DFT results

crystal; symmetry; system; experiment; theory; remark; result
Nb₂HfPb₃O₉; Cmmm, no. 65; (001)-plane biaxial strain: +1%; -; LDA; -; volume per atom 13.4 Å³ per atom
cristobalite-like BPO₄; -; -1.5% [110] uniaxial strain, lateral dimensions fixed; -; r²SCAN; -; total (electronic + ionic) dielectric constant 4.8
YScIn2N4; R3m; -; -; PBEsol; -; volume per atom 12.6 Å³ per atom
Ag2TaNbS6; P4/m; at 6 GPa; -; PBE; -; average DOS within approximately ±0.2 eV of the Fermi level 0.216 states/eV per atom
NbFePb₂O₆; P4/mmm, no. 123; -; -; r²SCAN; "not the ground state; doubtful: it includes the strain energy of another functional's geometry"; ΔEf -1.93 eV/atom
Si₈C₇Ge; Pm, no. 6; (100)-plane biaxial strain: -1%; -; PBEsol; -; volume per atom 11.2 Å³ per atom
zinc-blende CuBr; -; initial symmetry I-4m2; volume 23.03 Å³/atom (diffraction); PET-MAD-S 1.6+D3(BJ) (machine-learned potential); -; volume per atom 22.1 Å³ per atom
Hf2TiMoC4; C2/m; -1.5% uniaxial strain along [010]; -; r²SCAN; -; "longest center-to-vertex distance in the Ti coordination polyhedron 2.214 angstrom; mean strain normal to the load axis 0.320 %"
CrCuNI; R3m, no. 160; -; -; r2SCAN+rVV10; not the ground state; net magnetization 0.81 μB per atom
SnTlLiP₂; P-4m2, no. 115; -; -; MACE-MPA-0 (machine-learned potential); -; ΔEf -0.10 eV/atom
GeSi₂O₆; C2, no. 5; (100)-plane biaxial strain: -0.8%; -; rigid-ion Morse (force field); -; "energy relative to the unstrained structure 0.363 meV atom⁻¹; average in-plane stress (σxx + σyy)/2 (tensile > 0) -0.526 GPa"
RuCoCuAl; F-43m; -; -; r²SCAN; -; calculated band gap Eg 0.00 eV
Al₂BaB₂O₇; R32, no. 155; (0001)-plane biaxial strain: +3%; -; PBEsol; -; average electron effective mass 0.53 mₑ
AgLiCl₂; R-3m, no. 166; +0.8% uniaxial deformation along [1-100]; -; SevenNet-l3i5 (machine-learned potential); -; volume per atom 19.9 Å³ per atom
vacancy-ordered double perovskite Cs₂TeCl₆; Fm-3m, no. 225; -; -; LDA; -; average electron effective mass 0.62 mₑ
WCS; C2/m, no. 12; -; -; PBE; -; average DOS within approximately ±0.2 eV of the Fermi level 0.421 states/eV per atom